Q: What does PBEsol give for AlIn2Lu (P4/mmm)?
A: The bulk resistivity × MFP, basal plane is 10.22 10⁻¹⁶ Ω m², the bulk resistivity × MFP, c direction is 12.37 10⁻¹⁶ Ω m², the ν_VRH is 0.269, the polycrystalline longitudinal sound velocity is 3.767 km s⁻¹, the polycrystalline transverse sound velocity is 2.117 km s⁻¹ and the Debye temperature (elastic) is 253.0 K.

Task: estimate the PBEsol result for 8H-CSi.
Answer: mean atomic volume 10.4 Å³ per atom
When it is measured, the volume is 10.34 Å³/atom (8-layer polytype, diffraction).

Task: estimate the LDA (VWN) result for Al4PtRu3 (Pmmm).
Answer: calculated electronic band gap 0.00 eV

Task: estimate the DD-RSH-CAM result for Ca3PbS4 (P4/mmm).
Answer: calculated direct gap Eg,dir 1.917 eV

Q: What does r2SCAN give for MnP-type TeZr?
A: The N(E) within ~0.4 eV of EF is 0.443 states/eV per atom.

Task: estimate the PBEsol result for NbNi4Rh (F-43m).
Answer: mean atomic volume 11.8 Å³ per atom

Q: What does LDA give for CdZnGe2Sb4 (I-4)?
A: The E_form is 0.04 eV/atom.

Q: What does LDA give for PbSiSn (P-3m1)?
A: The wavenumber of the lowest-lying optical phonon at the Brillouin zone centre (negative if imaginary) is 21.36 1/cm.

Task: estimate the PBEsol result for Mg4Sc4ZnAg (Cmmm) (remark: doubtful: it relaxed to a cell whose proportions differ from the given one's by over 8%).
Answer: mean atomic volume 21.2 Å³ per atom

Q: What does r2SCAN give for Li2O4Rb2Th (C2/m)?
A: The total (electronic + ionic) dielectric constant is 10.7.

Task: estimate the N12 result for I4KPbTl (Cm) (remark: doubtful).
Answer: hole eff. mass (directional harmonic avg.) 0.710 m_0

Task: estimate the PBEsol result for Cu2IrMg (P4/mmm) (remark: without LO-TO splitting).
Answer: highest optical phonon frequency at Γ 330 1/cm

Q: What does PBEsol give for MgS2SeZn2 (I-4m2)?
A: The Debye temperature (elastic) is 309.9 K.

Q: What does PBEsol give for CaZn3SeTe3 (R3m) (remark: doubtful)?
A: The relative permittivity εr (electronic contribution, averaged over directions) is 7.511 and the static refractive index n(0) averaged over directions is 2.741.

Q: What does r2SCAN+D3(BJ) give for NaLiCdO2 (C2/m)?
A: The mean atomic volume is 12.4 Å³ per atom.

Task: estimate the r2SCAN result for AgN2P (I-42d).
Answer: electron effective mass 0.47 m_0

Q: What does PBEsol give for Cd3Cs2S8Zr2 (P-1)?
A: The polycrystalline transverse sound velocity is 1.393 km s⁻¹ and the Debye temperature (elastic) is 152.0 K.

Q: What does r2SCAN give for CuMg2AlTe4 (I-42m)?
A: The relative permittivity εr (electronic contribution, averaged over directions) is 6.484 and the static refractive index n(0) averaged over directions is 2.546.

Q: What does vdW-DF3-opt2 give for BaAgIBr2 (C2/m) (remark: doubtful: it includes the strain energy of another functional's geometry)?
A: The ΔE_mix vs. C2/m BaAgI3 and C2/m BaAgBr3 is 15.51 meV atom⁻¹.

Task: estimate the LDA (VWN) result for S3Sc2 (C2/m) (-2.25% [010] uniaxial strain).
Answer: calculated direct gap Eg,dir 1.144 eV
In experiments on S3Sc2 (Fddd), the optical gap is 2.53 eV (at an unstated temperature, by diffuse reflectance, on a powder).

Task: estimate the HSE06 result for CuPt-type In0.5Al0.5P (pressure: 2 GPa).
Answer: calculated electronic band gap 2.01 eV
Experimentally, In0.5Al0.5P (zincblende random alloy, F-43m) has a smallest direct gap of 2.6 eV (film, low-temperature optical absorption).

Q: What does PET-OMAD-S (machine-learned potential) give for Mg4GeSe2S3 (Cm)?
A: The mean atomic volume is 18.9 Å³ per atom.

Q: What does HSE06 give for GePbSi4 (Imm2) (remark: doubtful: it includes the strain energy of another functional's geometry)?
A: The E_form is 0.22 eV/atom.

Q: What does PBEsol give for Pd5Ti3 (P4/mmm) (+3% (001) biaxial strain)?
A: The mean atomic volume is 15.6 Å³ per atom.